Computed values

- Tl2O3 (Ia-3): r2SCAN+D3 cell volume per atom 14.8 Å³ per atom [observed: volume 14.65 Å³/atom (diffraction)]
- NbRh3 (Pm-3m): r2SCAN cell volume per atom 14.5 Å³ per atom [observed: volume 14.43 Å³/atom (diffraction)]
- LuNi intermetallic (Pnma): PET-OMat (a learned potential that was trained on PBE), at its own relaxed structure and not DFT's cell volume per atom 18.6 Å³ per atom
- zircon-type scandium phosphate (I4₁/amd): BEEF-vdW cell volume per atom 10.8 Å³ per atom [observed: volume 10.50 Å³/atom (diffraction)]
- diiron arsenide (Fe₂As) (P4/nmm): PBEsol cell volume per atom 12.2 Å³ per atom [observed: volume 13.10 Å³/atom (diffraction)]
- YSAG (yttrium scandium aluminum garnet): RPBE cell volume per atom 12.3 Å³ per atom [observed: volume 11.55 Å³/atom (diffraction)]
- anti-ReO3 copper(I) nitride: AM05 cell volume per atom 13.4 Å³ per atom [observed: volume 13.87 Å³/atom (diffraction)]
- FeAl (Pm-3m): B3LYP cell volume per atom 13.6 Å³ per atom [observed: volume 12.32 Å³/atom (diffraction)]
- Ga₂SnGeS₆ (Fdd2): HSE06 cell volume per atom 24.8 Å³ per atom [observed: volume 23.79 Å³/atom (298 K, diffraction)]
- rock-salt ZrN (Fm-3m): HSE06 cell volume per atom 11.9 Å³ per atom [observed: volume 11.99 Å³/atom (diffraction)]
- Li₂SO₄·H₂O (P2₁): MS2 cell volume per atom 10.3 Å³ per atom [observed: volume 10.33 Å³/atom (diffraction)]
- NaGe₃P₃ (Pmc2₁): r2SCANh cell volume per atom 22.7 Å³ per atom [observed: volume 22.51 Å³/atom (93 K, diffraction)]
- ilmenite iron(II) titanate (R-3): optB86b-vdW cell volume per atom 10.3 Å³ per atom [observed: volume 10.53 Å³/atom (diffraction)]
- GdScS₃ (gadolinium scandium sulfide) (Pnma): PBEsol cell volume per atom 20.7 Å³ per atom [observed: volume 21.24 Å³/atom (diffraction)]
- wolframite-type magnesium tungstate: BLYP cell volume per atom 11.6 Å³ per atom [observed: volume 11.00 Å³/atom (diffraction)]
- monoclinic tungsten dioxide (P2₁/c): r2SCAN0 cell volume per atom 10.9 Å³ per atom [observed: volume 11.09 Å³/atom (diffraction)]
- D024 TiPd₃ (P6₃/mmc): r2SCAN cell volume per atom 14.8 Å³ per atom [observed: TiPd3 (Pm-3m): volume 13.94 Å³/atom (diffraction)]
- SrMgSnSe4 (Fdd2): LDA cell volume per atom 27.0 Å³ per atom [observed: volume 28.47 Å³/atom (293 K, diffraction)]
- Fe2B2O5 (P-1): r2SCAN0 cell volume per atom 9.9 Å³ per atom
- scacchite (manganese chloride): PBEsol cell volume per atom 23.6 Å³ per atom
- vanadium aluminum carbide MAX phase (P6₃/mmc): rev-vdW-DF2 cell volume per atom 11.9 Å³ per atom
- half-Heusler LiCdP (F-43m): LAK cell volume per atom 19.8 Å³ per atom
- indium(I) bromide (InBr) (Cmcm): r2SCAN+D4 cell volume per atom 31.7 Å³ per atom [observed: volume 32.67 Å³/atom (diffraction)]
- CePO4 (P21/c): LDA cell volume per atom 11.9 Å³ per atom [observed: volume 12.45 Å³/atom (diffraction)]
- potassium magnesium carbonate (K₂Mg(CO₃)₂) (R-3m): BEEF-vdW cell volume per atom 12.9 Å³ per atom
- BiTeCl (P63mc): r2SCAN+rVV10 cell volume per atom 33.0 Å³ per atom
- AlB2-type lutetium diboride: optB86b-vdW cell volume per atom 11.1 Å³ per atom [observed: volume 11.26 Å³/atom (diffraction)]
- gamma'-molybdenum monocarbide: rVV10 cell volume per atom 10.8 Å³ per atom
- double perovskite Sr₂InNbO₆ (P2₁/c): r2SCAN+rVV10 cell volume per atom 13.3 Å³ per atom [observed: volume 13.35 Å³/atom (diffraction)]
- Sr₂Bi₂O₅ (strontium bismuth oxide) (Pnma): HSE06 cell volume per atom 19.2 Å³ per atom
- Na2B8O13 (P21/c): revTPSS cell volume per atom 11.1 Å³ per atom [observed: volume 10.70 Å³/atom (diffraction)]
- C12A7 (Ca₁₂Al₁₄O₃₃) (I-4): PBE+D3 cell volume per atom 14.6 Å³ per atom